Simulation summary

compound	space group	method	bulk modulus [GPa]	measured
Ba2MnF6	I4/mmm	r²SCAN+U	60	-
Ba4GeP4	P-43n	r²SCAN+rVV10	45	-
K4TlCl5	I4/m	r²SCAN+rVV10	22	-
Ba4PdAs	P2/m	r²SCAN+rVV10	14	-
ordered NiPtGe0.5Si0.5	P4mm	r2SCAN meta-GGA	215	-
2H-CuAlO2	P63/mmc	r2SCAN meta-GGA	188	CuAlO2 (R-3m): bulk modulus 200 GPa (high-pressure X-ray diffraction)
MnFe3	I4/mmm	r2SCAN meta-GGA	147	-
Nb4Al	Fmmm	r2SCAN meta-GGA	165	-
LaCr4C4	I4/m	r2SCAN meta-GGA	176	-
La5InSe8	I-4	r²SCAN+rVV10	62	-
Y3Ru4Ge13	Pm-3n	r2SCAN meta-GGA	120	-
Nb4Au	Fmmm	r2SCAN meta-GGA	177	-
La2Rh3PdGa4	P-4m2	r2SCAN meta-GGA	122	-
LaPtO3	C2/m	r2SCAN meta-GGA	165	-
NiZn2In	Cmcm	r2SCAN meta-GGA	88	-
ordered BaAu3Ge0.5Si0.5	C2/m	r2SCAN meta-GGA	70	-